monoclinic Mg3HgS2Se2 in Cm; DFT-LDA; theoretical E_g (direct) 1.133 eV
rutile titanium(IV) oxide, +2.25% [100]/[001] shear strain; B3LYP; theoretical E_g (direct) 3.651 eV [expt.: unstrained TiO2 (rutile, P42/mnm): smallest direct gap 3.2 eV]
MgZnHfSnO6 in R3, -1.2% uniaxial strain along [0001]; HSE06@PBE; theoretical E_g (direct) 5.114 eV
orthorhombic BaSrZr2O6 in Imm2, uniaxial [001] strain of +2.4%; RPBE; theoretical E_g (direct) 3.422 eV
GeSi3 in Cm; HSE06 hybrid DFT; theoretical E_g (direct) 1.178 eV
MgZn2O3 in Cmc21, Cmc21 order with 33% unlike pairs; GLLB-SC; theoretical E_g (direct) 3.360 eV [expt.: MgZn2O3 (alloy, P63mc): band gap 3.99 eV (film, optical transmission)]
WZ gallium monoarsenide; AM05; theoretical E_g (direct) 0.469 eV [expt.: GaAs (sphalerite, F-43m): band gap 1.43 eV (at Γ)]
monoclinic Bi2Sb2Se3STe2 in Pm, +1.5% [100]/[010] shear strain; HSE06@PBE; theoretical E_g (direct) 0.917 eV
TaVSe5 in Pm; r2SCAN meta-GGA; theoretical E_g (direct) 0.640 eV
vacancy-ordered double perovskite cesium chlorostannate in Fm-3m; PBEsol+D3(BJ); theoretical E_g (direct) 2.446 eV [expt.: band gap 3.9 eV (vacancy-ordered double perovskite)]
rhombohedral Al2PSb in R3m, pressure: 1 GPa; HSEsol; theoretical E_g (direct) 1.076 eV
c-boron monophosphide; GW (G0W0 from PBE); theoretical E_g (direct) 4.311 eV [expt.: BP (F-43m): smallest direct gap 4.25 eV (film, photo- and electroreflectance)]
rhombohedral lithium hexafluoroarsenate(V) in R-3, under biaxial strain of -0.8% in the (0001) plane; PBE0@PBE; theoretical E_g (direct) 9.062 eV
trigonal PbGeCSi in P3m1, under biaxial strain of -3.6% in the (0001) plane; B3PW91 (remark: doubtful: the step to a band edge, which was taken from another method's bands, may not hold here); theoretical E_g (direct) 0.372 eV
tetragonal ZrSnTe4 in I-4; r2SCAN+rVV10; theoretical E_g (direct) 0.742 eV
HfTiO4 in P-4m2, at 12 GPa; GW (G0W0 from LDA); theoretical E_g (direct) 4.133 eV
In3GaP4 in P-4m2; PBE+D3; theoretical E_g (direct) 0.700 eV [expt.: In0.75Ga0.25P (P63mc): band gap 1.6 eV (nanostructure, 10 K, photoluminescence assigned to band-to-band emission)]
rhombohedral In3ScO6 in R3; DFT (PBEsol); theoretical E_g (direct) 1.986 eV
monoclinic In2GaYN4 in Pm, uniaxial [001] strain of +1%; HSE06@PBE; theoretical E_g (direct) 1.611 eV
Zn3In2GeO8 in Cm; HSE06@PBE; theoretical E_g (direct) 2.822 eV
hexagonal Sc2InGaO6 in P-6m2; r2SCAN meta-GGA; theoretical E_g (direct) 3.153 eV
CrPb2O5 in C2/m, +0.8% uniaxial strain along [100]; DFT-LDA; theoretical E_g (direct) 1.742 eV
monoclinic MgSbF5 in P21/c, under biaxial strain of +1.6% in the (010) plane; PBE+D3; theoretical E_g (direct) 4.310 eV
trigonal Cd2SeTe in P3m1, under biaxial strain of +2.25% in the (0001) plane, other dimensions fixed; HSE06@PBE; theoretical E_g (direct) 0.812 eV